Computed values

1. BiSb5Te9 (Cm), sheet, 1 layer: PBE+D3(BJ) ionization potential 4.96 eV
2. NiSO (R3m), sheet, 1 layer: DFT (LDA) (remark: doubtful) ionization potential 5.31 eV
3. ZrSiC<sub>2</sub> (R3m), As atom occupying a C lattice site (next to 1 Si), under +3.6% of biaxial strain in the (0001) plane (on the ordered crystal's own axes), 1 in 14: SevenNet-l3i5 (machine-learned potential) substitution energy 0.50 eV
4. Y2PtZn (P4/mmm), In substituting for Zn, 1 in 8: PET-OMat-S (machine-learned potential) substitution energy -0.16 eV
5. tungsten (1 1 1) surface (Im-3m), 7.4 Å film: DFT-PBE work function 4.28 eV [experiment: work function 4.4 eV ((111) face, effective thermionic value, recommended, thermionic emission)]
6. β-germanium nitride (P6<sub>3</sub>/m), C atom occupying a N lattice site (site 2 of 2), 1 in 16: DFT (LDA) computed widest gap near the Fermi level 1.407 eV, computed gap between filled and empty levels 0.413 eV
7. Sn<sub>2</sub>Pb<sub>2</sub>S<sub>3</sub>Se<sub>3</sub> (C2/m), two-dimensional crystal, 1 layer: PBE+D3(BJ) mean distance to the nearest neighbour 2.687 Å, height between the outermost atoms 6.632 Å, lattice constant a 3.979 Å, lattice constant b 6.987 Å
8. InAlGaN<sub>3</sub> (indium aluminum gallium nitride) (Pmm2), neutral vacancy on the Ga sublattice, 24-atom cell, from the pure elements: MACE-MPA-0 (machine-learned potential) formation energy 7.30 eV
9. TiWTa4Al18 (Cmmm): PET-OMat-S (machine-learned potential) bulk modulus 129 GPa
10. GaAlInYO<sub>6</sub> (R3): DFT-PBEsol elastic constant C33 199.1 GPa, elastic constant C44 78.19 GPa, highest zone-centre vibration of the computed cell 681.7 cm⁻¹, energy of mixing from In2AlGaO6 and Y2AlGaO6 in the R3 structure 17.91 meV/atom, Poisson's ratio (Hill average) 0.283, longitudinal speed of sound in a polycrystal 6.665 km/s
11. NbMoSe<sub>4</sub> (niobium molybdenum selenide) (P-6m2): DFT-PBE density of states within about 0.4 eV of the Fermi level 0.391 states/eV per atom
12. Sc<sub>2</sub>In<sub>2</sub>AlN<sub>5</sub> (scandium indium aluminum nitride) (C2/m), (1 0 0) face, 18.3 Å film: DFT-PBE work function 4.78 eV
13. WC-type niobium nitride (11-20) surface, 7.4 Å film: DFT-PBEsol work function 4.12 eV [experiment: NbN (phase not stated): work function 3.92 eV]
14. ScInGa4Al6N12 (P1): DFT-r2SCAN density 4.650 g/cm³, mean distance to the nearest neighbour 1.911 Å, lattice constant a 6.060 Å, lattice constant b 6.061 Å, lattice constant c 8.511 Å, mean distance from In to its 4 nearest neighbours 2.122 Å
15. intermetallic AgCuAl<sub>6</sub> (P4/mmm), Fe atom occupying a Cu lattice site, 1 in 4: DFT-PBE density of states within about 0.4 eV of the Fermi level 0.404 states/eV per atom
16. alpha-CV<sub>2</sub>: PET-OMAD-S (machine-learned potential) formation energy -0.55 eV per atom [experiment: CV2 (phase not stated): formation enthalpy -147.4 kJ/mol, or -0.5092 eV/atom]
17. C15 Mo<sub>2</sub>Zr (Fd-3m): DFT-r2SCAN lattice constant a 7.597 Å [experiment: a = 7.58 Å (C15)]
18. nickel monoaluminide (10-10) surface (R-3m), 6.2 Å film: DFT-PBEsol work function 4.38 eV [experiment: NiAl (Pm-3m): work function 4.8 eV (single crystal, (110) face)]
19. zirconium diselenide (P-3m1), under +1% of biaxial strain in the (0001) plane: DFT (LDA) computed gap between filled and empty levels 0.000 eV
20. GeSc<sub>2</sub>TiO<sub>6</sub> (R3): HSEsol computed band gap 2.68 eV
21. Si3C2Ge (C2), (100) surface, 9.9 Å film: DFT-PBEsol electron affinity 4.73 eV
22. In2Al2BAs5 (P1), neutral In vacancy (site 2 of 2), 30-atom cell, from the pure elements: MACE-MPA-0+D3(BJ) (machine-learned potential) formation energy 1.76 eV
23. intermetallic PtPdZn<sub>2</sub> (0 0 1) surface (Cmcm), 8.1 Å film: DFT-PBE (remark: doubtful) density of states within about 0.2 eV of the Fermi level 0.390 states/eV per atom
24. MoNiP (molybdenum nickel phosphide) (P-62m): rev-vdW-DF2 density of states within about 0.4 eV of the Fermi level 0.651 states/eV per atom
25. intermetallic CoAg (11-20) surface (P-6m2), 5.3 Å film: DFT (LDA) net magnetic moment 0.80 μB per atom
26. hafnium disulfide, two-dimensional crystal: DFT-HSE06 ionization potential 6.99 eV
27. ordered WSe<sub>0.5</sub>Te<sub>1.5</sub> (C2/m): DFT (LDA) mean electron effective mass 0.49 electron masses
28. GeAsSe, neutral As vacancy in a sheet, 24-atom cell, from the pure elements: r2SCAN+D3(BJ) (remark: doubtful: it includes the strain energy of another functional's geometry) formation energy 1.95 eV
29. AlGa<sub>3</sub>N<sub>2</sub>P<sub>2</sub> (P3m1), Pb atom occupying an Al lattice site, 1 in 4: DFT-r2SCAN computed gap between filled and empty levels 0.000 eV
30. ordered Ge<sub>0.25</sub>Si<sub>0.75</sub>O<sub>2</sub> (Cmmm), neutral vacancy on the O sublattice (site 1 of 3), 24-atom cell, from the pure elements: DFT-r2SCAN (remark: doubtful: it includes the strain energy of another functional's geometry) formation energy 5.75 eV
31. 3C-gallium phosphide: PBE+D3(BJ) computed widest gap near the Fermi level 1.633 eV, computed gap between filled and empty levels 1.633 eV [experiment: band gap 2.25 eV (p-type)]
32. ordered Ga<sub>0.2</sub>Al<sub>0.8</sub>As (I-4): HSE06@PBE computed widest gap near the Fermi level 2.078 eV, computed gap between filled and empty levels 2.078 eV